Calculated properties

formula, symmetry, case, theory, remark, result, measured
Zr3Hf2TiGeSi2, Amm2, -, r2SCAN, -, V/N 18.9 A^3/atom, -
θ-Al2O3, C2/m, -, r2SCAN, -, a 11.81 Å; unit cell dimension b 2.910 Å; lattice parameter c 5.620 Å, "a = 11.86, c = 5.63 Å (powder, X-ray diffraction, on the paper's own axes)"
trigonal GeSi₅C₅Sn, P3, "substitutional vanadium impurity at the silicon site (site 1 of 3), 1 out of 15", r2SCAN+D3(BJ)-ATM, -, total spin magnetic moment of the cell 1 μB; largest local spin magnetic moment μ_spin 0.861 μB, -
monoclinic La₂H₄BrCl, P2/m, -, BEEF-vdW, -, harmonic average of the effective mass of holes over crystal directions 0.677 m0; enthalpy of mixing ΔH_mix from the R3̄m end members LaH₂Br and LaH₂Cl 0.490 meV atom⁻¹, -
orthorhombic Li₂SnO₃, Cmc2₁, "(100) face, 5.0 Å thin film", r2SCAN+rVV10, doubtful: it includes the strain energy of another functional's geometry, surface formation energy 0.80 J/m^2, -
rhombohedral Pd₂NiSn₄, R3̄m, "(101̄1) face, 3.6 Å thin film", r2SCAN, -, mean distance to the closest neighbouring atom 2.592 Å; z_max − z_min of the slab's atomic positions 2.019 Å; smallest interatomic separation 2.549 Å, -
cubic NiSbTe, P2₁3, "(001) face, 6.3 Å thin film", N12, doubtful: it includes the strain energy of another functional's geometry, surface formation energy 0.51 J/m^2, -
tetragonal La₂PdZn₄Ga₃, P4̄m2, "neutral point defect Ga_La, 30 atoms per supercell", OFR2, -, mean density of states in a window of roughly ±0.4 eV centred on E_F 0.448 states/eV per atom, -